Calculated properties

1. ordered Sc₀.₈₇₅Al₀.₁₂₅N (No. 139): SevenNet-l3i5+D3(BJ) (machine-learned potential) formation energy from the elements -1.98 eV per atom
2. CaSb2O6 (C2/m): optPBE-vdW cell volume per atom 14.5 A^3/atom [experiment: CaSb2O6 (P-31m): volume = 13.27 Å³/atom (294 K, diffraction)]
3. AuTiZr₂ (No. 131): PBEsol+DMFT maximum dynamically screened moment of a d shell in the paramagnetic state 0.345 μ_B, maximum short-time (τ = 0) d-shell moment 1.680 μ_B, ratio of the quasiparticle effective mass to the band mass 1.168
4. Li₆Cl₂I₃Br (No. 1): DFT-r2SCAN formation energy from the elements -1.73 eV per atom